Simulation summary

| formula | symmetry | system | method | remark | result | measured |
|---|---|---|---|---|---|---|
| hexagonal K₃Mo₂O₇I | P6₃/mmc | vanadium substitutional on Mo, 1 in 4 | revPBE | - | theoretical widest gap near the Fermi level 2.918 eV; theoretical gap between filled and empty levels 0.000 eV | - |
| Al2SbAs | R3m | - | DFT (PBE) | - | volume 27 Å³/atom | - |
| cubic InGa | Pm3̄m | (110) face, 15.0 Å film | r2SCAN meta-GGA | - | theoretical band gap 0.0 eV | - |
| B2 ScAg | - | (110) face, 4.9 Å film | r²SCAN+rVV10 | - | work function 3.7 eV | - |
| trigonal Sc₂CS | P3m1 | (112̄0) face, 5.6 Å film | HSE06 hybrid DFT | - | electron affinity 2.1 eV | - |
| rhombohedral Pb₄TeSe₃ | R3m | - | r2SCAN meta-GGA | - | shear modulus (Hill average) 16.06 GPa; Young's modulus (Hill average) 41.61 GPa; elastic constant C11 68.22 GPa; elastic constant C12 23.57 GPa; elastic constant C13 23.67 GPa; elastic constant C33 38.57 GPa | - |
| cubic PdSe₂ | - | neutral Vac_{Se} center, 24-atom cell | rev-vdW-DF2 | - | density of states within about 0.4 eV of the Fermi level 0.595 states/eV per atom | - |
| orthorhombic Cd₄Se₃Te | Pmm2 | - | DFT (PBE) | - | highest zone-centre vibration of the computed cell 174.2 cm⁻¹ | - |
| AlSb | - | (100)-oriented film, about 14 Å thick, with Bi for the outermost Sb | DFT-LDA | - | density of states within about 0.2 eV of the Fermi level 0.441 states/eV per atom | - |
| monoclinic W₃Mo₄ | C2/m | - | DFT (PBE) | - | lattice constant a 9.510 Å; lattice constant b 4.481 Å; lattice constant c 5.256 Å; density 13.94 g/cm³; mean distance to the nearest neighbour 2.740 Å; β of the conventional cell 95.81 ° | - |
| orthorhombic Fe₃CoB₂ | Fmm2 | neutral Vac_{B} center, under +1.6% of biaxial strain in the (010) plane ({110} on the underlying tetragonal axes), 24-atom cell | DFT-LDA | - | mean outward shift of the defect site's first shell of neighbours -0.013 Å; largest shift of a host atom 0.051 Å | - |
| orthorhombic CoPt₂CuAl₈ | Cmmm | - | DFT (PBE) | - | density 6.008 g/cm³; mean distance to the nearest neighbour 2.515 Å; lattice constant a 5.599 Å; lattice constant b 8.480 Å; lattice constant c 8.481 Å; mean distance from Pt to its 10 nearest neighbours 2.607 Å | - |
| monoclinic In₂GaAlN₄ | Pm | - | DFT (PBE) | doubtful | static permittivity 13 | - |
| L10 NiPt | P4/mmm | - | r²SCAN+rVV10 | doubtful: the average over energy may be far from the value at the Fermi level itself, and can even change the other way | density of states within about 0.4 eV of the Fermi level 1.018 states/eV per atom | - |
| orthorhombic WMoN₂ | Imm2 | (100) face, 5.7 Å film | DFT-LDA | doubtful: it includes the strain energy of another functional's geometry | surface energy 2.5 J/m2 | - |
| CaCl2-type TiO2 | Pnnm | under -1.5% of biaxial strain in the (100) plane | DFT (PBE) | - | lattice constant a 4.574 Å; lattice constant b 4.729 Å; lattice constant c 2.919 Å | - |
| cubic MgZn₃O₄ | Pm3̄m | - | PET-OMat-S (machine-learned potential) | - | shear modulus (Hill average) 71.05 GPa; Young's modulus (Hill average) 185.2 GPa; energy of mixing from MgO and ZnO in the Fm-3m structure -5.501 meV/atom; Poisson's ratio (Hill average) 0.304; longitudinal speed of sound in a polycrystal 6.561 km/s; transverse speed of sound in a polycrystal 3.484 km/s | - |
| GeSb2Se2Te2 | R3m | sheet, 1 layer | rev-vdW-DF2 | doubtful | cleavage energy 0.4 J/m2 | - |
| tetragonal Li₄BaN₂ | I4₁/amd | (110) face, 6.8 Å film | PET-OMAD-S (machine-learned potential) | - | surface energy 1.0 J/m2 | - |
| rhombohedral Mg₂Zn₅O₇ | R3m | neutral Vac_{Zn} center (site 3 of 5), 42-atom cell | DFT (PBEsol) | doubtful: the moment doesn't fit the electron count, so bands are partly filled on this k-mesh | theoretical widest gap near the Fermi level 0.994 eV; theoretical gap between filled and empty levels 0.000 eV | - |
| Sc3InAl2N6 | P3m1 | neutral Sc vacancy (site 3 of 3), 48-atom cell | DFT (PBEsol) | doubtful | net spin moment of the cell 0.941 μB | - |
| thenardite (Na2SO4) | Fddd | (001) surface, 9.4 Å film | DFT (PBE) | - | mean distance to the nearest neighbour 1.745 Å; distance between the film's outermost nuclei 7.971 Å; shortest distance between two atoms 1.497 Å | - |
| rhombohedral Sn₂Si₅ | R3m | neutral Vac_{Si} center (site 1 of 10), 42-atom cell | r2SCAN meta-GGA | - | density of states within about 0.4 eV of the Fermi level 0.158 states/eV per atom | - |
| monoclinic Hf₂SnS₃Se₃ | Cm | atomically thin sheet, 2 layers | LAK | - | hole mass (harmonic mean over directions) 0.273 m_e | - |
| orthorhombic FeNiB₂ | Pmn2₁ | - | optB88-vdW | - | density of states within about 0.4 eV of the Fermi level 0.472 states/eV per atom | - |
| B2 CoAl | - | - | PW91 | doubtful | density of states within about 0.4 eV of the Fermi level 0.451 states/eV per atom | - |
| WMo3S8 | Pm | - | SevenNet-l3i5+D3(BJ) (machine-learned potential) | - | shear modulus (Hill average) 32.37 GPa; Young's modulus (Hill average) 83.56 GPa; Poisson's ratio (Hill average) 0.291 | - |
| ilmenite-type LiNbO₃ | - | (101̄1) face, 13.0 Å film | HSE06@PBE | - | theoretical band gap 5.6 eV | bulk LiNbO3 (R3c): optical gap 3.83 eV (optical absorption) |
| trigonal Mo₄S₃Se₅ | P3m1 | Nb_{Mo} center (site 1 of 4), 1 in 12 | r²SCAN+D3(BJ) | - | lattice constant a 3.267 Å; lattice constant c 25.35 Å; mean distance from the doped site to its 6 nearest neighbours 2.503 Å; change in volume per atom 0.454 % | - |
| α-quartz SiO2 | P3221 | N substituting for O, 1 in 18 | PW91 | - | net spin moment of the cell 1 μB; largest spin moment on one atom 0.715 μB | - |
| orthorhombic GeSiO₄ | Cmmm | - | PBE+D3 | - | theoretical widest gap near the Fermi level 3.078 eV; theoretical gap between filled and empty levels 3.078 eV | - |
| monoclinic Cu₂GeS₃ | Cc | (010) face, 16.7 Å film | DFT (PBEsol) | - | electron affinity 4.7 eV | - |